## C54 TiSi$_2$ in Fddd, +1% uniaxial strain along [001]
PBEsol results
computed E$_g$: 0.00 eV
experimental value: unstrained TiSi2 (Fddd): band gap 0 eV (a metal, no gap)

## GeSi7C8 in P3m1, +1.5% uniaxial strain along [0001]
HSE06@PBE results
computed E$_g$: 2.82 eV

## Ti$_6$AlSiC$_4$ in P$\bar{6}$m2, +1% biaxial strain in the (0001) plane
PBE results
computed E$_g$: 0.00 eV

## ruthenium cobalt silicide RuCo$_4$Si$_{10}$ in R$\bar{3}$m, +3% uniaxial strain along [0001], other dimensions held
LAK results
computed E$_g$: 0.00 eV

## MgSnZnO3 in P4mm
r²SCAN results
computed E$_g$: 0.60 eV

## chromium nitride CrN in I4/mmm, +2% uniaxial strain along [001]
revPBE results
computed E$_g$: 0.00 eV

## zirconium tungsten titanium selenide Zr$_2$WTiSe$_8$, ultrathin sheet
PBEsol results
computed E$_g$: 0.00 eV

## zirconium molybdenum phosphide ZrMoP$_2$ in Imm2
optB88-vdW results
computed E$_g$: 0.00 eV